We ran DFT (r2SCAN) on V2Nb2CN3 (Imm2) and found that its formation energy per atom is -1.03 eV/atom. Experimentally, Al2O3 (R-3c) has a volume of 8.47 Å³/atom (diffraction). When Al2O3 (R3m) is calculated with rigid-ion Morse (force field), the mean atomic volume is 8.8 Å³ per atom. When NiPdGeSi (Pmn21) is calculated with DFT (PBE), the D(E) averaged from about 0.2 eV below to about 0.2 eV above EF is 0.276 states/eV per atom. We ran DFT (PBEsol) on the (010) surface of NbW (Cmmm) (6.7 Å film) (remark: doubtful: it includes the strain energy of another functional's geometry) and found that its γ_surf is 3.03 J m-2. When NiFe2 (P-3m1) is calculated with DFT (LDA) (remark: doubtful), the D(E) averaged from about 0.2 eV below to about 0.2 eV above EF is 1.450 states/eV per atom and the DOS spin polarization near EF is -22.86 %. When a free-standing 2D crystal of MoTe2 (P21/m) (number of layers: 1) is calculated with PBE+D3(BJ), the cleaving energy is 0.59 J m-2. We ran DFT (PBE) on a (100) film of MoSi2 (about 8 Å thick, with V for the outermost Mo) and found that its calculated E_gap is 0.00 eV. When the (010) surface of Ge2BiSbTe5 (Cm) (6.2 Å film) is calculated with MACE-MPA-0 (machine-learned potential), the γ_surf is 0.08 J m-2. When Cu at the Ni position (next to 4 Fe, 2 Ni, 3 Pd and 3 Pt) in Ni4Pd3Pt2Fe3 (P2/m) (dopant: Cu, 25%) is calculated with DFT (PBEsol), the D(E) averaged from about 0.4 eV below to about 0.4 eV above EF is 0.914 states/eV per atom, the DOS spin polarization near EF is -53.71 %, the net spin magnetisation per cell is 13.11 μB and the largest on-site spin moment is 3.122 μB. When Pd2Ni3 (Immm) is calculated with MEAM (force field), the mean atomic volume is 12.6 Å³ per atom. When NiTe2 (P-3m1) is measured, the work function is 4.5 eV (single crystal, (0001) face, 300 K, low-energy cutoff in two-photon photoemission). When the (10-10) surface plane of 1T-NiTe2 (P-3m1) (slab thickness = 16.6 Å) is calculated with DFT (PBE), the electron work function is 4.75 eV. We ran DFT (LDA) on WSiGe (Cmmm) and found that its mean atomic volume is 13.9 Å³ per atom. When Ti2NbN3 (I4/mmm) is calculated with PET-OMAD-S (machine-learned potential), the modulus of rigidity (Hill average) is 145.6 GPa, the aggregate Young's modulus Y (VRH) is 367.8 GPa, the elastic stiffness coefficient c11 is 443.8 GPa, the elastic stiffness coefficient c12 is 231.9 GPa, the elastic stiffness coefficient c13 is 99.28 GPa and the elastic stiffness coefficient c33 is 581.3 GPa. We ran MACE-MPA-0 (machine-learned potential) on PdCo3 (Pmmm) and found that its mean atomic volume is 12.2 Å³ per atom. When the (11-20) surface of InGaPSb (P3m1) (4.2 Å film) is calculated with DFT (PBEsol), the calculated E_gap is 1.37 eV. We ran DFT (PBE) on a neutral O interstitial in paramelaconite (Cu4O3) (Cu-rich environment, 28 atoms per supercell) and found that its formation energy is 1.09 eV. When Cu at the Ta position in TaBe2 (Fd-3m) (site fraction 1/8) is calculated with DFT (r2SCAN), the substitutional energy is 0.56 eV. We ran DFT (PBE) on the (100) surface plane of MoTi (Cmmm) (slab thickness = 7.9 Å) and found that its average distance from each atom to its closest neighbor is 2.601 Å, its geometric slab thickness excluding atomic radii is 6.224 Å and its closest atom–atom distance is 2.551 Å. When MoW2Si6 (C2/m) is calculated with DFT (PBE), the closest atom–atom distance is 2.596 Å. When Bi at the Ge position (site 1 of 2) in ordered Sn0.25Ge0.5Si0.25O2 (Cmm2) (site fraction 1/4) is calculated with DFT (PBE) (remark: doubtful), the net spin magnetisation per cell is 0.130 μB and the largest on-site spin moment is 0.029 μB. When the (10-10) surface plane of 2H-SiC (d_slab = 5.3 Å, hydrogen termination) is calculated with DFT (LDA), the ionization energy is 5.23 eV. We ran DFT (PBE) on ordered In0.5Ga0.5Al2BP4 (Pm) and found that its harmonic mean of the directional hole effective masses is 0.295 m₀ and its GaAl2BP4–InAl2BP4 mixing energy (Pm endmembers as reference) is -10.99 meV atom⁻¹. When ordered Zn0.25Cd0.75Te (P-43m) is calculated with DFT (PBE), the mean atomic volume is 34.1 Å³ per atom. When the (11-20) surface plane of ZnCdMgO3 (P3m1) (slab thickness = 4.6 Å) is calculated with DFT (PBEsol), the CBM depth below vacuum is 4.30 eV.